Calculated properties

formula & symmetry & method & remark & atomic volume [A^3/atom] & experimental value \\
\hline
Hf$_{5}$ScRu$_{4}$Ni$_{2}$ & No. 139 & DFT (PBEsol) & - & 16.1 & - \\
La$_{2}$YAlO$_{6}$ & No. 14 & MACE-MPA-0 (machine-learned potential) & - & 13.3 & - \\
Cr$_{2}$Pd$_{6}$Ni & No. 69 & DFT (r2SCAN) & not the ground state; doubtful & 14.3 & - \\
BaAu & No. 62 & DFT (PBEsol) & - & 31.8 & volume 32.83 Å³/atom (diffraction) \\
Cs$_{2}$K$_{3}$CuBi$_{2}$ & No. 160 & hybrid DFT (HSE06) & - & 41.5 & - \\
La$_{2}$ZrRuAs$_{2}$O$_{2}$ & No. 115 & DFT (PBEsol) & - & 18.9 & - \\
Mg2Sc2Zr & I4/mmm & DFT (PBEsol) & - & 22.8 & - \\
chalcopyrite-type ZnSnSb$_{2}$ & - & DFT (r2SCAN) & - & 31.6 & - \\
Ti$_{2}$ZrMoC$_{4}$ & No. 160 & DFT (r2SCAN) & - & 10.9 & - \\
Sr$_{2}$CaMgCl$_{8}$ & No. 71 & DFT-LDA & - & 27.3 & - \\
InAl$_{3}$As$_{3}$P & No. 6 & PET-OMat-S (machine-learned potential) & - & 24.1 & - \\
Sr$_{2}$Ca$_{2}$Bi$_{2}$S & No. 139 & DFT (r2SCAN) & - & 34.0 & - \\
Zr3C & R-3m & DFT (r2SCAN) & - & 18.9 & - \\
MnFe$_{5}$GeGa & No. 38 & SevenNet-0 (machine-learned potential) & - & 12.0 & - \\
WAlN2 & P3m1 & DFT (PBEsol) & - & 11.1 & - \\
Cs$_{2}$In$_{2}$As$_{2}$O & No. 12 & DFT (r2SCAN) & - & 30.2 & - \\